{"formula": "Al3BO6", "sg": "Pnma", "xc": "HSE", "calculated minimum direct energy gap [eV]": 7.78, "crystallographic density Dx [g/cm3]": 3.79}
{"formula": "AlZn2AgTe4", "sg": "I-42m", "xc": "HSE", "calculated minimum direct energy gap [eV]": 2.01, "calculated fundamental gap including spin–orbit effects [eV]": 1.76}
{"formula": "HgCuPS4", "sg": "Pna2_1", "xc": "HSE", "calculated minimum direct energy gap [eV]": 1.93, "calculated fundamental gap including spin–orbit effects [eV]": 1.93}
{"formula": "TiGe2O6", "sg": "Pbcn", "xc": "HSE", "calculated minimum direct energy gap [eV]": 4.31, "calculated fundamental gap including spin–orbit effects [eV]": 4.23, "crystallographic density Dx [g/cm3]": 5.65, "energy relative to competing phases [meV/atom]": 59}
{"formula": "AlI3", "sg": "P2_1/c", "xc": "HSE", "calculated minimum direct energy gap [eV]": 4.01, "calculated fundamental gap including spin–orbit effects [eV]": 3.75}
{"formula": "Na2SrAl2SiO4(PO4)2", "sg": "I41/acd", "xc": "HSE", "calculated minimum direct energy gap [eV]": 6.99}
{"formula": "HgZn2BeO4", "sg": "Pmn21", "xc": "HSE", "calculated minimum direct energy gap [eV]": 2.04, "crystallographic density Dx [g/cm3]": 7.36, "energy relative to competing phases [meV/atom]": 84}
{"formula": "AlLaTeO6", "sg": "P-31c", "xc": "HSE", "calculated minimum direct energy gap [eV]": 5.96, "crystallographic density Dx [g/cm3]": 5.58, "energy relative to competing phases [meV/atom]": -37}
{"formula": "Al8ZrC7", "sg": "R-3m", "xc": "HSE", "calculated minimum direct energy gap [eV]": 1.04, "calculated fundamental gap including spin–orbit effects [eV]": 0.30}
{"formula": "V2TaRbO8", "sg": "P2/c", "xc": "HSE", "calculated minimum direct energy gap [eV]": 3.93}
{"formula": "In2BaO4", "sg": "Pnma", "xc": "HSE", "calculated minimum direct energy gap [eV]": 3.49, "calculated fundamental gap including spin–orbit effects [eV]": 3.35, "measured": "In2BaO4 (monoclinic, P21/c): band gap 2.8 eV (powder, diffuse reflectance)"}
{"formula": "GaO2H2Cl", "sg": "P1", "xc": "HSE", "calculated minimum direct energy gap [eV]": 4.82, "calculated fundamental gap including spin–orbit effects [eV]": 4.78}
{"formula": "HfZrSe4", "sg": "P2/m", "xc": "HSE", "calculated minimum direct energy gap [eV]": 1.22}
{"formula": "W2O7", "sg": "R3", "xc": "HSE", "calculated minimum direct energy gap [eV]": 3.66}
{"formula": "WSc4Y2N8", "sg": "C2/m", "xc": "r²SCAN", "calculated minimum direct energy gap [eV]": 0.72}
{"formula": "K2SbOF5", "sg": "P3_1", "xc": "HSE", "calculated minimum direct energy gap [eV]": 4.96, "calculated fundamental gap including spin–orbit effects [eV]": 4.96}
{"formula": "Zn(NH2)2", "sg": "I-42d", "xc": "HSE", "calculated minimum direct energy gap [eV]": 3.82, "crystallographic density Dx [g/cm3]": 2.23, "energy relative to competing phases [meV/atom]": 11, "measured": "Zn(NH2)2 (amorphous): density 2.13 g/cm³ (298 K)"}
{"formula": "AuCs3I2", "sg": "Amm2", "xc": "HSE", "calculated minimum direct energy gap [eV]": 3.22}
{"formula": "Ca5V3O13H", "sg": "P6_3", "xc": "r2SCAN+U", "calculated minimum direct energy gap [eV]": 4.35}
{"formula": "MgTl2S2", "sg": "Ibam", "xc": "HSE", "calculated minimum direct energy gap [eV]": 2.07}
{"formula": "Bi2O3", "sg": "Pa-3", "xc": "HSE", "calculated minimum direct energy gap [eV]": 3.64, "measured": "Bi2O3 (β, tetragonal, P-421c): band gap 2.58 eV"}
{"formula": "CdInF3", "sg": "Pnma", "xc": "HSE", "calculated minimum direct energy gap [eV]": 3.49, "crystallographic density Dx [g/cm3]": 5.36, "energy relative to competing phases [meV/atom]": 101}
{"formula": "zircon (ZrSiO4)", "xc": "HSE", "calculated minimum direct energy gap [eV]": 6.77, "crystallographic density Dx [g/cm3]": 4.66, "energy relative to competing phases [meV/atom]": -20, "measured": "density 4.7 g/cm³ (zircon, mineral)"}
{"formula": "Co3TlS5", "sg": "P2_1/m", "xc": "HSE", "calculated minimum direct energy gap [eV]": 1.39, "calculated fundamental gap including spin–orbit effects [eV]": 0.87}